When silver bismuth diselenide (space group Fd-3m) is calculated with r2SCAN+rVV10, the average volume per atom is 24.4 Å³/atom. Experimentally, AgBiSe2 (R-3m) has a volume of 24.77 Å³/atom (diffraction).
We ran r2SCAN meta-GGA on a (0001) slab of ZnSc4N3 (space group P63/mmc) and found that its surface energy γ is 1.32 J m-2.
We ran r2SCAN meta-GGA on VCr3Si (space group R3m) and found that its calculated band gap E_g is 0.29 eV.
We ran HSE06+D3 on WSi4As2P4 (space group P-6m2) (temperature: 300) and found that its lattice thermal conductivity (LTC) along the highest-LTC direction, HSE06-BTE, 300 K is 106.82 W/m-K, its isotropic average of κ_l at 300 K in the absence of isotopic disorder (HSE06 Boltzmann transport calculation) is 75.12 W/m-K, its Γ_4ph/Γ_total of heat-carrying modes (300 K, BTE, HSE06) is 10.4 %, its thermal-conductivity-weighted median phonon mean free path at 300 K from HSE06 BTE calculations is 219.7 nm, its phonon thermal conductivity along a at 300 K from the BTE with HSE06 force constants is 106.82 W/m-K and its lattice thermal conductivity along the b axis at 300 K from the Boltzmann transport equation with HSE06 is 106.82 W/m-K.
When Ba6ThO8 (space group Fm-3m) is calculated with DD-RSH-CAM with spin-orbit coupling, the calculated minimum direct energy gap less the fundamental gap with the dielectric-dependent range-separated hybrid DD-RSH-CAM is 0.00 eV.
We ran r2SCAN+rVV10 on a (10-14) slab of Ba6CoIn2Ta3O18 (space group R-3m) (nonmagnetic calculation) and found that its surface energy γ is 1.28 J m-2.
We ran Boltzmann equation in the hybrid HSE06 on CuIrO2 (space group R-3m) (temperature: 300) and found that its directionally averaged HSE06 κ_L at 300 K is 102.5 W/m-K, its lowest principal lattice thermal conductivity (LTC) at 300 K from an HSE06 phonon BTE calculation is 70.47 W/m-K, its anisotropy factor κ_lat(max)/κ_lat(min) at T = 300 K from the BTE with the HSE06 hybrid functional is 1.68, its average phonon linewidth-to-frequency ratio at 300 K from the Boltzmann transport equation with HSE06 is 0.20 % and its fractional contribution of the wave-like channel to κ_ph at T = 300 K (BTE, HSE06 force constants) is 0.00 %.
When HfSnO4 (space group Cmmm) is calculated with Slack's formula on r2SCAN's elastic constants, the Slack-model lattice thermal conductivity κ_L at 300 K is 18.4 W/m-K.